{"formula": "TiGe", "sg": "P63/mmc", "xc": "DFT (r2SCAN)", "DOS near EF (about ±0.2 eV) [states/eV per atom]": 0.255, "average electron speed at the Fermi level [10⁵ m/s]": 3.496, "Hill-averaged shear modulus GH [GPa]": 20.17, "E_VRH [GPa]": 56.25, "Poisson's ratio (Hill)": 0.394}
{"formula": "orthorhombic MnFePt₂Ni₄", "sg": "Pmmm, No. 47", "xc": "DFT (r2SCAN)", "DOS near EF (about ±0.2 eV) [states/eV per atom]": 0.438, "degree of spin polarisation around EF [%]": -31.62, "largest local spin magnetic moment μ_spin [μB]": 3.835}
{"formula": "monoclinic AgCuAl", "sg": "C2/m, No. 12", "xc": "DFT-PBE", "DOS near EF (about ±0.2 eV) [states/eV per atom]": 0.243}
{"formula": "CoNiCu", "sg": "Fmm2", "xc": "DFT-PBE", "DOS near EF (about ±0.2 eV) [states/eV per atom]": 1.230, "average electron speed at the Fermi level [10⁵ m/s]": 2.656, "degree of spin polarisation around EF [%]": -71.43, "largest local spin magnetic moment μ_spin [μB]": 1.772}
{"formula": "orthorhombic MnFe₂", "sg": "Fmmm, No. 69", "case": "-4.5% (001) biaxial strain", "xc": "DFT-PBEsol", "DOS near EF (about ±0.2 eV) [states/eV per atom]": 1.164, "average electron speed at the Fermi level [10⁵ m/s]": 3.370, "degree of spin polarisation around EF [%]": 25.91, "largest local spin magnetic moment μ_spin [μB]": 1.945, "strain energy [meV atom⁻¹]": 77.94, "half-trace of the in-plane stress tensor (compression negative) [GPa]": -28.76}
{"formula": "HfVTiO6", "sg": "P3m1", "case": "at 5 GPa", "xc": "PBEsol+U", "DOS near EF (about ±0.2 eV) [states/eV per atom]": 0.251, "degree of spin polarisation around EF [%]": 99.98, "largest local spin magnetic moment μ_spin [μB]": 1.103}
{"formula": "tetragonal AuSbS₂", "sg": "P4mm, No. 99", "xc": "r2SCAN+D3(BJ)", "DOS near EF (about ±0.2 eV) [states/eV per atom]": 0.221, "average electron speed at the Fermi level [10⁵ m/s]": 10.87}
{"formula": "trigonal TaSn₂S₃Se₃", "sg": "P3m1, No. 156", "case": "0.5 GPa", "xc": "PBE+D3(BJ)", "DOS near EF (about ±0.2 eV) [states/eV per atom]": 0.240}
{"formula": "monoclinic GePdNi₂Si₄", "sg": "Pm, No. 6", "case": "keeping the PtPdNi₂Si₄ lattice", "xc": "r2SCAN+rVV10", "DOS near EF (about ±0.2 eV) [states/eV per atom]": 0.369}
{"formula": "trigonal Ge₂InGaTe₅", "sg": "P3m1, No. 156", "case": "(0001) in-plane biaxial strain of +2%, no out-of-plane cell relaxation", "xc": "rev-vdW-DF2", "remark": "doubtful: the k-mesh, or the interpolation on it, may be too coarse", "DOS near EF (about ±0.2 eV) [states/eV per atom]": 0.335}
{"formula": "monoclinic CuAl₇", "sg": "C2/m, No. 12", "case": "6 GPa", "xc": "DFT-PBEsol", "DOS near EF (about ±0.2 eV) [states/eV per atom]": 0.360}
{"formula": "Re₂S₃Se", "case": "2D sheet, keeping the W₂S₃Se lattice", "xc": "r2SCAN+rVV10", "remark": "doubtful: the cells may differ in a second way, such as a distortion that only some of them made, so their differences needn't come from the stated change", "DOS near EF (about ±0.2 eV) [states/eV per atom]": 0.392}
{"formula": "GaSb", "sg": "Fm-3m", "xc": "DFT-PBE", "DOS near EF (about ±0.2 eV) [states/eV per atom]": 0.560, "average electron speed at the Fermi level [10⁵ m/s]": 11.64}
{"formula": "cubic Ni₃ZnB", "sg": "Pm-3m, No. 221", "xc": "rSCAN", "DOS near EF (about ±0.2 eV) [states/eV per atom]": 0.695}
{"formula": "trigonal Pb₂FeSe₂Te", "sg": "P3m1, No. 156", "xc": "vdW-DF-cx", "DOS near EF (about ±0.2 eV) [states/eV per atom]": 0.787, "degree of spin polarisation around EF [%]": -93.49, "largest local spin magnetic moment μ_spin [μB]": 3.337}
{"formula": "face-centered cubic Pt", "case": "5 GPa", "xc": "DFT (r2SCAN)", "DOS near EF (about ±0.2 eV) [states/eV per atom]": 1.712, "average electron speed at the Fermi level [10⁵ m/s]": 4.377, "Tm [K]": 1906, "expt.": "Pt (Fm-3m) at ambient pressure: melting point = 2042 K (CRC Handbook value)"}
{"formula": "hexagonal Nb₃VN₄", "sg": "P-6m2, No. 187", "xc": "DFT (r2SCAN)", "DOS near EF (about ±0.2 eV) [states/eV per atom]": 0.113}
{"formula": "orthorhombic Zr₃WRu₂Si₃", "sg": "Amm2, No. 38", "xc": "DFT-PBE", "DOS near EF (about ±0.2 eV) [states/eV per atom]": 0.391}
{"formula": "monoclinic Ta₂WPtSi₄", "sg": "Pm, No. 6", "case": "ε = +1.5% along [010], all other strain components zero", "xc": "DFT-PBEsol", "DOS near EF (about ±0.2 eV) [states/eV per atom]": 0.596}
{"formula": "orthorhombic CoCuAl", "sg": "Imma, No. 74", "case": "12 GPa", "xc": "DFT (LDA)", "DOS near EF (about ±0.2 eV) [states/eV per atom]": 0.689, "degree of spin polarisation around EF [%]": -46.35, "largest local spin magnetic moment μ_spin [μB]": 0.727}
{"formula": "tetragonal SrCaRu₂O₆", "sg": "I-42m, No. 121", "xc": "DFT (r2SCAN)", "DOS near EF (about ±0.2 eV) [states/eV per atom]": 0.287, "degree of spin polarisation around EF [%]": -94.72, "largest local spin magnetic moment μ_spin [μB]": 1.434}
{"formula": "NbSnTe₄", "case": "2D sheet", "xc": "DFT-PBEsol", "DOS near EF (about ±0.2 eV) [states/eV per atom]": 0.345}
{"formula": "InGaAsSb", "sg": "R3m", "case": "+2% uniaxial strain along [0001]", "xc": "PBE+D3(BJ)", "DOS near EF (about ±0.2 eV) [states/eV per atom]": 0.122}
{"formula": "orthorhombic SnPb₃C₂Ge₂", "sg": "Pmm2, No. 25", "xc": "r2SCAN+rVV10", "DOS near EF (about ±0.2 eV) [states/eV per atom]": 0.246}
{"formula": "Zr2S3Te", "sg": "P3m1", "case": "-3% biaxial strain in the (0001) plane", "xc": "DFT (LDA)", "DOS near EF (about ±0.2 eV) [states/eV per atom]": 0.530}
{"formula": "HfZrSe4", "sg": "R-3m", "xc": "r2SCAN+rVV10", "DOS near EF (about ±0.2 eV) [states/eV per atom]": 0.232}
{"formula": "TaVS5", "sg": "I4mm", "xc": "DFT-PBEsol", "DOS near EF (about ±0.2 eV) [states/eV per atom]": 0.596}
{"formula": "tetragonal Na₂InAlCl₆", "sg": "P4/mmm, No. 123", "xc": "DFT-PBE", "DOS near EF (about ±0.2 eV) [states/eV per atom]": 0.144}
{"formula": "orthorhombic PdNiSi₂", "sg": "Pmc2₁, No. 26", "xc": "DFT-PBEsol", "DOS near EF (about ±0.2 eV) [states/eV per atom]": 0.260}
{"formula": "trigonal InScMn₂O₆", "sg": "P-3m1, No. 164", "case": "-3.6% (0001) biaxial strain", "xc": "DFT (LDA)", "remark": "doubtful", "DOS near EF (about ±0.2 eV) [states/eV per atom]": 0.143, "degree of spin polarisation around EF [%]": -16.06}
{"formula": "orthorhombic MgPb", "sg": "Pmma, No. 51", "case": "-1.5% (001) biaxial strain", "xc": "DFT-PBE", "remark": "doubtful", "DOS near EF (about ±0.2 eV) [states/eV per atom]": 0.406}
{"formula": "T-La₂CuO₄", "sg": "I4/mmm, No. 139", "xc": "DFT-PBEsol", "DOS near EF (about ±0.2 eV) [states/eV per atom]": 0.168}